{"formula": "potassium hexafluoroantimonate (KSbF₆)", "sg": "Fm3̄m", "xc": "DFT-r2SCAN", "electron effective mass [m₀]": 1.07}
{"formula": "CsBrF₂", "sg": "R3̄m", "case": "(0001) plane strained biaxially by -1.5%", "xc": "DFT-r2SCAN", "lattice parameter a [Å]": 5.614, "cell parameter along the c axis [Å]": 10.19, "crystallographic density Dx [g/cc]": 4.493, "average nearest-neighbor distance [Å]": 2.258, "shortest Br–X distance (X in the first shell) [Å]": 1.969, "maximum first-shell Br–neighbour separation r_max [Å]": 1.969}
{"formula": "Au₂RbKCs₂P₂", "sg": "Pm", "xc": "DFT-PBEsol", "remark": "doubtful", "static relative permittivity": 14.1}
{"formula": "rubidium (Rb)", "sg": "Fddd", "xc": "BEEF-vdW", "volume per atom [Å3/atom]": 98.4, "measured": "Rb (Im-3m): volume 88.23 Å³/atom (77 K, diffraction)"}